crystal, space group, case, method, result, measured
SnHfZn2Mg2O8, C2/m, -, r²SCAN, ρ 6.208 g cm⁻³; average nearest-neighbor distance 2.017 angstrom; cell parameter a 10.63 angstrom; b lattice parameter 6.020 angstrom; unit-cell edge length c 6.236 angstrom; conventional-cell β 125.9 degrees, -
BaSiF, R-3m, -, r²SCAN, ρ 4.432 g cm⁻³; average nearest-neighbor distance 2.597 angstrom; cell parameter a 4.174 angstrom; unit-cell edge length c 27.48 angstrom; mean first-shell distance ⟨R⟩ for the Si site 2.544 angstrom, -
Zn4STe3, C2/m, -, r²SCAN, ρ 6.372 g cm⁻³; average nearest-neighbor distance 2.633 angstrom; cell parameter a 13.36 angstrom; b lattice parameter 3.937 angstrom; unit-cell edge length c 6.815 angstrom; conventional-cell β 100.3 degrees, -
HgZnAgI5, P1, -, r²SCAN, ρ 5.016 g cm⁻³; average nearest-neighbor distance 2.661 angstrom; cell parameter a 7.122 angstrom; b lattice parameter 7.271 angstrom; unit-cell edge length c 8.008 angstrom; avg. distance from Hg to its 4 NNs 2.875 angstrom, -
Sn3PtLa, I4mm, -, r²SCAN, ρ 8.884 g cm⁻³; average nearest-neighbor distance 2.800 angstrom; cell parameter a 4.893 angstrom; unit-cell edge length c 10.78 angstrom; mean first-shell distance ⟨R⟩ for the Sn site 2.875 angstrom, -
molybdenum diphosphide, C2/m, -, r²SCAN, ρ 5.967 g cm⁻³; average nearest-neighbor distance 2.390 angstrom; cell parameter a 8.477 angstrom; b lattice parameter 3.172 angstrom; unit-cell edge length c 7.491 angstrom; conventional-cell β 119.2 degrees, "c = 7.472 Å (X-ray diffraction, on the paper's own axes)"
SnMgTeO6, P312, -, r²SCAN, ρ 5.756 g cm⁻³; average nearest-neighbor distance 1.977 angstrom; cell parameter a 5.194 angstrom; unit-cell edge length c 4.528 angstrom; avg. NN distance at the Mg site (6 neighbors) 2.180 angstrom, -
SiSb2Se4, R-3m, -, r2SCAN+rVV10, ρ 5.547 g cm⁻³; average nearest-neighbor distance 2.764 angstrom; cell parameter a 3.972 angstrom; unit-cell edge length c 38.61 angstrom; mean first-shell distance ⟨R⟩ for the Se site 2.842 angstrom, -
Zn3Pb2S2Te3, R3m, -, r²SCAN, ρ 5.703 g cm⁻³; average nearest-neighbor distance 2.582 angstrom; cell parameter a 4.227 angstrom; unit-cell edge length c 59.69 angstrom; avg. NN distance at the Pb site (4 neighbors) 3.042 angstrom, -
tantalum digermanide, Fddd, -, r²SCAN, ρ 11.14 g cm⁻³; average nearest-neighbor distance 2.609 angstrom; cell parameter a 4.972 angstrom; b lattice parameter 8.797 angstrom; unit-cell edge length c 8.894 angstrom; avg. NN distance at the Ta site (10 neighbors) 2.816 angstrom, "TaGe2 (CrSi2 type, P6222): density = 11.392 g/cm³ (X-ray density)"
In2MgSeS3, P1, -, r²SCAN, ρ 3.859 g cm⁻³; average nearest-neighbor distance 2.482 angstrom; cell parameter a 5.691 angstrom; b lattice parameter 5.740 angstrom; unit-cell edge length c 6.894 angstrom; avg. distance from Se to its 3 NNs 2.589 angstrom, -
In4PBiSb2, R3m, -, r²SCAN, ρ 5.837 g cm⁻³; average nearest-neighbor distance 2.745 angstrom; cell parameter a 4.555 angstrom; unit-cell edge length c 44.79 angstrom; mean first-shell distance ⟨R⟩ for the In site 2.791 angstrom, -
AlAcK2Se4, P2/m, -, r²SCAN, ρ 4.524 g cm⁻³; average nearest-neighbor distance 2.903 angstrom; cell parameter a 7.333 angstrom; b lattice parameter 4.232 angstrom; unit-cell edge length c 8.053 angstrom; conventional-cell β 107.8 degrees, -
VCu3SSe3, R3m, -, HSE06, ρ 4.803 g cm⁻³; average nearest-neighbor distance 2.274 angstrom; cell parameter a 7.853 angstrom; unit-cell edge length c 9.916 angstrom; avg. NN distance at the Cu site (4 neighbors) 2.387 angstrom, -
HfCdN2, I41/amd, -, r²SCAN, ρ 10.41 g cm⁻³; average nearest-neighbor distance 2.216 angstrom; cell parameter a 4.522 angstrom; unit-cell edge length c 9.953 angstrom; avg. NN distance at the Cd site (6 neighbors) 2.447 angstrom, -
Hg6S4SeTe, P3m1, -, r²SCAN, ρ 7.577 g cm⁻³; average nearest-neighbor distance 2.596 angstrom; cell parameter a 4.292 angstrom; unit-cell edge length c 21.13 angstrom; avg. NN distance at the Hg site (4 neighbors) 2.637 angstrom, -
Au2As, Fm-3m, -, r²SCAN, ρ 12.84 g cm⁻³; average nearest-neighbor distance 2.701 angstrom; cell parameter a 6.237 angstrom; avg. NN distance at the Au site (4 neighbors) 2.701 angstrom, -
GaCd, P-6m2, -, r²SCAN, ρ 7.287 g cm⁻³; average nearest-neighbor distance 2.914 angstrom; cell parameter a 2.914 angstrom; unit-cell edge length c 5.644 angstrom; avg. NN distance at the Cd site (12 neighbors) 3.100 angstrom, -
Mo3MnS8, R-3m, -, r2SCAN+rVV10, ρ 4.511 g cm⁻³; average nearest-neighbor distance 2.379 angstrom; cell parameter a 6.517 angstrom; unit-cell edge length c 18.00 angstrom; avg. distance from Mn to its 6 NNs 2.353 angstrom; avg. distance from Mo to its 6 NNs 2.415 angstrom, -
Ni2NbTa, P4/mmm, -, r²SCAN, ρ 11.58 g cm⁻³; average nearest-neighbor distance 2.699 angstrom; cell parameter a 3.852 angstrom; unit-cell edge length c 3.782 angstrom; avg. NN distance at the Ni site (12 neighbors) 2.707 angstrom, -
TiHfC2, Pmmn, -, r²SCAN, ρ 9.151 g cm⁻³; average nearest-neighbor distance 2.212 angstrom; cell parameter a 3.176 angstrom; b lattice parameter 4.511 angstrom; unit-cell edge length c 6.343 angstrom; avg. NN distance at the Ti site (6 neighbors) 2.221 angstrom, -
ZnHg2Mg2Se5, R3m, -, r²SCAN, ρ 5.636 g cm⁻³; average nearest-neighbor distance 2.560 angstrom; cell parameter a 4.237 angstrom; unit-cell edge length c 51.74 angstrom; avg. NN distance at the Se site (4 neighbors) 2.594 angstrom, -
PtPdSi2, Pmc21, -, r²SCAN, ρ 9.948 g cm⁻³; average nearest-neighbor distance 2.425 angstrom; cell parameter a 3.551 angstrom; b lattice parameter 6.018 angstrom; unit-cell edge length c 5.588 angstrom; avg. NN distance at the Pd site (10 neighbors) 2.670 angstrom, -
TaSi2C3, Imm2, -, r²SCAN, ρ 6.557 g cm⁻³; average nearest-neighbor distance 1.927 angstrom; cell parameter a 3.145 angstrom; b lattice parameter 9.705 angstrom; unit-cell edge length c 4.532 angstrom; avg. NN distance at the Ta site (4 neighbors) 2.103 angstrom, -
TiTaCu2, Pmmm, -, PBEsol, ρ 10.47 g cm⁻³; average nearest-neighbor distance 2.674 angstrom; cell parameter a 2.737 angstrom; b lattice parameter 3.827 angstrom; unit-cell edge length c 5.389 angstrom; avg. NN distance at the Cu site (12 neighbors) 2.712 angstrom, -
SnRh3, P63/mmc, -, r²SCAN, ρ 11.74 g cm⁻³; average nearest-neighbor distance 2.744 angstrom; cell parameter a 5.593 angstrom; unit-cell edge length c 4.463 angstrom; avg. NN distance at the Rh site (12 neighbors) 2.772 angstrom, -
Ti3Fe6In2Ga, Immm, -, PBEsol, ρ 8.326 g cm⁻³; average nearest-neighbor distance 2.509 angstrom; cell parameter a 4.178 angstrom; b lattice parameter 5.921 angstrom; unit-cell edge length c 12.54 angstrom; avg. distance from In to its 8 NNs 2.596 angstrom, -
antiperovskite Mg3NAs, Pm-3m, -, r²SCAN, ρ 3.618 g cm⁻³; average nearest-neighbor distance 2.276 angstrom; cell parameter a 4.204 angstrom; avg. NN distance at the As site (12 neighbors) 2.973 angstrom, -
AlScCu2O4, R-3m, "SL with (m, n) = (2, 2)", r²SCAN, ρ 4.805 g cm⁻³; average nearest-neighbor distance 1.889 angstrom; cell parameter a 3.031 angstrom; unit-cell edge length c 68.54 angstrom; avg. distance from Al to its 6 NNs 1.974 angstrom; avg. distance from Sc to its 6 NNs 2.070 angstrom, -
FePSe, Pmn21, -, r²SCAN, ρ 6.169 g cm⁻³; average nearest-neighbor distance 2.275 angstrom; cell parameter a 3.238 angstrom; b lattice parameter 4.839 angstrom; unit-cell edge length c 5.696 angstrom; avg. NN distance at the Fe site (6 neighbors) 2.321 angstrom, "FePSe (arsenopyrite type, P21/c): density = 6.2 g/cm³ (298 K, X-ray density)"
AlY2InN4, I-4, -, HSE06, ρ 5.133 g cm⁻³; average nearest-neighbor distance 2.040 angstrom; cell parameter a 5.004 angstrom; unit-cell edge length c 9.707 angstrom; avg. NN distance at the Y site (4 neighbors) 2.253 angstrom, -
WZn2MgP4, I-42m, -, r²SCAN, ρ 4.494 g cm⁻³; average nearest-neighbor distance 2.351 angstrom; cell parameter a 5.634 angstrom; unit-cell edge length c 10.77 angstrom; avg. NN distance at the P site (4 neighbors) 2.408 angstrom, -